compound	symmetry	experiment	method	result
BaO<sub>3</sub>Te	P2<sub>1</sub>/m	volume = 18.76 Å³/atom (diffraction)	r2SCAN+rVV10	volume per atom 18 Å³ per atom
O<sub>4</sub>PtV	Cmmm	-	r2SCAN+U+rVV10	magnetization M 0.0 μB per atom
rhombohedral BiFeO<sub>3</sub>	-	-	HSE06	calculated lowest direct bandgap 3.48 eV
O<sub>13</sub>P<sub>2</sub>V<sub>4</sub>	P1	-	r2SCAN+U	formation enthalpy -2.5 eV/atom